Simulation summary

Formula  Symmetry  Case  Functional  Volume per atom [Å³ per atom]  expt.
PtNiSn2  P-3m1  -  optB86b-vdW  18.8  -
WZ aluminum arsenide  -  +1% (0001) biaxial strain  CHGNet 0.3.0 (machine-learned potential)  23.7  unstrained AlAs (F-43m): volume 22.67 Å³/atom (diffraction)
InGaAl2P4  R3m  -1% biaxial strain in the (0001) plane  PBEsol  21.2  -
vanadium disulfide  P-3m1, #164  +3.6% (0001) biaxial strain  r²SCAN+rVV10  17.9  -